{"formula": "cubic CdS", "sg": "F-43m, no. 216", "xc": "r2SCAN meta-GGA", "volume [Å³ per atom]": 25, "experiment": "volume = 24.81 Å³/atom (diffraction)"}
{"formula": "intermetallic PdNi", "sg": "R-3m, no. 166", "case": "biaxially strained by -2% in the (0001) plane", "xc": "DFT (PBEsol)", "volume [Å³ per atom]": 12}